Calculated properties

MgPdCl5 [P-1] was studied in hybrid DFT (HSE06), where its calculated direct band gap equals 0.75 eV.

Within hybrid DFT (HSE06), BaPdS2 [Cmcm] is found to have a calculated direct band gap of 1.19 eV.

BeCN2 [I-4m2] was studied in hybrid DFT (HSE06), where its calculated direct band gap equals 5.61 eV, its ρ equals 2.15 g/cm^3 and its signed distance to the hull of all other phases (positive above) equals 90 meV atom⁻¹.

Na3TaO4 [P2/c] was studied in DFT (r2SCAN), where its calculated direct band gap equals 5.25 eV.

Within hybrid DFT (HSE06), KCuTiS3 [Pnma] is found to have a calculated direct band gap of 1.01 eV.

Rb2PbGeBr6 [Pc] was studied in hybrid DFT (HSE06), where its calculated direct band gap equals 2.48 eV.

Cs3IO5 [Cmcm] was studied in hybrid DFT (HSE06), where its calculated direct band gap equals 4.09 eV, its ρ equals 4.90 g/cm^3 and its signed distance to the hull of all other phases (positive above) equals -57 meV atom⁻¹.

NaCaP [P-62m] was studied in hybrid DFT (HSE06), where its calculated direct band gap equals 2.06 eV.

antifluorite Na2Te was studied in r²SCAN+rVV10, where its calculated direct band gap equals 2.64 eV.

Experiment gives SrPbO3 (Pnma) a band gap of 1.76 eV (optical). Within hybrid DFT (HSE06), SrPbO3 [R3c] is found to have a calculated direct band gap of 1.28 eV and a calculated E_g^SOC of 1.26 eV.

Within DFT (r2SCAN), GaSi3P [Cc] is found to have a calculated direct band gap of 1.47 eV.

Within hybrid DFT (HSE06), CaSn2S3 [P-3m1] is found to have a calculated direct band gap of 0.89 eV.

Within hybrid DFT (HSE06), Tl2(C3H6)(B12H12) [R3] is found to have a calculated direct band gap of 5.80 eV.

HgZnS2 [I-42d] was studied in hybrid DFT (HSE06), where its calculated direct band gap equals 1.66 eV.

Within hybrid DFT (HSE06), Li8SnO6 [R-3] is found to have a calculated direct band gap of 6.03 eV, a ρ of 3.46 g/cm^3 and a signed distance to the hull of all other phases (positive above) of -18 meV atom⁻¹.

Rb2TaNbN4 [I-4] was studied in hybrid DFT (HSE06), where its calculated direct band gap equals 3.29 eV.